Calculated properties

With GGA-PBEsol, we obtain for ZnSiS3 [R-3, rhombohedral] an ε(0) of 15.5.

With GGA-PBEsol, we obtain for BaRhZn2 [R3m, rhombohedral] a bulk elastic modulus of 57 GPa.

With r²SCAN, we obtain for HgCdC4N4S4 [I-4, tetragonal] a calculated band-gap energy of 2.85 eV. Experiment gives it a band gap of 3.27 eV.

Calculations on ordered PbSe1.5S0.5 [Pm, monoclinic] with GGA-PBEsol yield an E_f of -0.25 eV/atom.

Calculations on Be6S5O [P31m] with HSE yield a calculated band-gap energy of 4.42 eV.

With r²SCAN, we obtain for Sr2NbO4 [I4/mmm, tetragonal] (remark: without LO-TO splitting) a maximum zone-center phonon frequency (no LO-TO splitting) of 626 cm⁻¹.

With r²SCAN, we obtain for La4Se3SCl4 [Pm, monoclinic] (+1.2% biaxial strain parallel to (001)) an average volume per atom of 25.5 Å³ per atom.

With r2SCAN+D4, we obtain for In5PAs2Sb2 [Imm2, orthorhombic] a calculated band-gap energy of 0.00 eV.